Computed values

crystal & space group & system & functional & result & experiment \\
\hline
1T-palladium diselenide & - & - & PBEsol & average volume per atom 19.2 A^3/atom & PdSe2 (Pbca): volume = 21.20 Å³/atom (diffraction) \\
CuNi5Ge2 & #55 & Bi incorporated on the Ge sublattice, substituted fraction x = 1/8 & PBEsol & N(E) within ~0.4 eV of E_F 0.549 states/eV per atom & - \\